DFT results

Task: estimate the SevenNet-0 (machine-learned potential) result for ordered AlSb0.5As0.5 (P-4m2).
Answer: formation energy per atom -0.32 eV atom⁻¹

Q: What does PET-MAD-S 1.6 (machine-learned potential) give for LaKC2O6 (Cm) (+1.5% biaxial strain in the (001) plane)?
A: The cell volume per atom is 13.6 Å³ per atom.

Task: estimate the PBE+D3(BJ) result for ScSbSTe2 (R3m).
Answer: formation energy per atom -0.83 eV atom⁻¹

Task: estimate the rev-vdW-DF2 result for ordered Hf0.5Zr0.5S2 (C2/m) (C2/m order with 67% unlike pairs) (remark: doubtful: it relaxed to a cell whose proportions differ from the given one's by over 8%).
Answer: E_rel (reference: C2/m ordering, 33% unlike pairs) 0.324 meV atom⁻¹

Q: What does PBE0@PBE give for gallium sesquisulfide (Cc) (on the lattice of Ga2Se3) (remark: doubtful)?
A: The calculated band-gap energy is 3.11 eV.
When unstrained Ga2S3 (monoclinic, Cc) is measured, the band gap is 3.05 eV (single crystal, 300 K, thermoreflectance).

Q: What does MS2 give for 2H-zinc(II) sulfide (-0.5% uniaxial strain along [0001])?
A: The calculated smallest valence-to-conduction band gap at the same k-point is 2.601 eV.
Experimentally, unstrained ZnS (2H, P63mc) has a band gap of 3.91 eV (2 K, gap at Gamma).

Task: estimate the PW91 result for ordered Mg0.5Zn0.5S0.75Se0.25 (Amm2) (+2% biaxial strain in the (100) plane).
Answer: average electron effective mass 0.19 m₀

Q: What does DFT (PBE) give for ordered In0.5Al0.25Ga0.25N (P3m1)?
A: The calculated smallest valence-to-conduction band gap at the same k-point is 0.649 eV.

Q: What does DFT (PBEsol) give for the lithium lanthanum vanadium oxide LiLaV2O7 (I-4m2) (remark: doubtful: the gap is so narrow that the bands may be inverted)?
A: The direction-averaged hole mass mh (harmonic mean) is 1.335 m₀.

Task: estimate the HSE06@PBE result for Mg3Zn5O8 (Imm2).
Answer: calculated band-gap energy 3.32 eV

Q: What does DFT (PBE) give for WCr2Si6 (C222) (-1% biaxial strain in the (001) plane)?
A: The calculated smallest valence-to-conduction band gap at the same k-point is 0.525 eV.

Task: estimate the DFT (PBE) result for ε-elemental iron.
Answer: density of states within about 0.2 eV of the Fermi energy 1.139 states/eV per atom and mean Fermi velocity ⟨vF⟩ 3.916 10⁵ m/s

Q: What does DFT (PBEsol) give for In (R-3m)?
A: The mass per unit volume is 7.298 g/cm3, the ⟨dNN⟩ is 3.139 Å, the a is 3.570 Å, the unit cell dimension c is 7.101 Å and the ⟨d⟩ from the In site to its 6 NNs is 3.139 Å.
In experiments on In (face-centred tetragonal, I4/mmm), the density is 7.31 g/cm³ (293 K).

Task: estimate the DFT (PBEsol) result for cubic titanium(III) fluoride.
Answer: mass per unit volume 2.938 g/cm3, ⟨dNN⟩ 1.950 Å, a 3.899 Å and ⟨d⟩ from the Ti site to its 6 NNs 1.950 Å
Experiment gives TiF3 (R-3c) a density of 3 g/cm³ (powder).

Task: estimate the DFT (PBE) result for L10 NiPd (P4/mmm).
Answer: net magnetic moment μ 0.53 μB per atom

Q: What does DFT (PBE) give for the tantalum niobium oxide TaNbO5 (P21/m) (-4.5% biaxial strain in the (001) plane) (remark: doubtful)?
A: The direction-averaged hole mass mh (harmonic mean) is 1.848 m₀.

Q: What does r2SCAN meta-GGA give for BaAlGeH (P3m1)?
A: The cell volume per atom is 21.7 Å³ per atom.
In the lab, it shows a volume of 21.32 Å³/atom (300 K, diffraction).

Q: What does WC give for NaCl-type indium(II) telluride (at 2 GPa)?
A: The density of states within about 0.2 eV of the Fermi energy is 0.458 states/eV per atom and the mean Fermi velocity ⟨vF⟩ is 10.17 10⁵ m/s.

Q: What does DFT (PBE) give for Pt2Cu3Al3 (P-6m2)?
A: The a is 4.243 Å, the unit cell dimension c is 7.789 Å, the mass per unit volume is 9.049 g/cm3 and the ⟨dNN⟩ is 2.501 Å.

Task: estimate the DFT (PBE) result for Al4InBN6 (P3m1).
Answer: cell volume per atom 10.7 Å³ per atom

Task: estimate the HSE06@PBE result for ordered Sn0.25Ge0.75O2 (Cmmm).
Answer: calculated band-gap energy 2.57 eV

Q: What does DFT (PBE) give for anatase HfO2 (I41/amd)?
A: The calculated smallest valence-to-conduction band gap at the same k-point is 4.668 eV.
In experiments on HfO2 (phase not stated), the smallest direct gap is 5.9 eV.

Q: What does HSE06@PBE give for ordered Mg0.5Zn0.5O (Pmma) (-1% biaxial strain in the (100) plane)?
A: The calculated band-gap energy is 3.38 eV.
Measurements on Mg0.5Zn0.5O (alloy, P63mc) find a band gap of 4.5 eV (film).

Q: What does r2SCAN meta-GGA give for Sn2MgTeO6 (Fm-3m)?
A: The calculated band-gap energy is 2.65 eV.

Task: estimate the HSE06@PBE result for Cd2HgS2Se (P3m1) (at 2 GPa).
Answer: calculated band-gap energy 1.01 eV

Q: What does DFT (PBE) give for alpha-Si3N4 (P31c) (at 1.5 GPa)?
A: The cell volume per atom is 10.7 Å³ per atom.
When Si3N4 (P31c) at ambient pressure is measured, the volume is 10.49 Å³/atom (diffraction).

Q: What does DFT (PBE) give for 6H-SiC (P63mc) (remark: doubtful: it includes the strain energy of another functional's geometry)?
A: The formation energy per atom is -0.27 eV atom⁻¹.
Experimentally, it has a formation enthalpy of -65.2 kJ/mol (6H, 298 K).

Task: estimate the DFT (PBEsol) result for Al3In2NP4 (R3m) (at 2 GPa).
Answer: cell volume per atom 19.7 Å³ per atom

Q: What does DFT (PBEsol) give for the Co-Ni-Cu compound CoNiCu (P3m1) (-3% uniaxial strain along [1-100])?
A: The calculated band-gap energy is 0.00 eV.

Task: estimate the r2SCAN meta-GGA result for the rubidium manganese vanadium fluoride RbMnVF6 (Imma).
Answer: net magnetic moment μ 0.00 μB per atom

Q: What does WC give for the Au-In compound AuIn4 (Ccce) (+2% biaxial strain in the (010) plane)?
A: The density of states within about 0.2 eV of the Fermi energy is 0.395 states/eV per atom.

Q: What does DFT (PBEsol) give for BaNiWSnO6 (F-43m)?
A: The net magnetic moment μ is 0.20 μB per atom.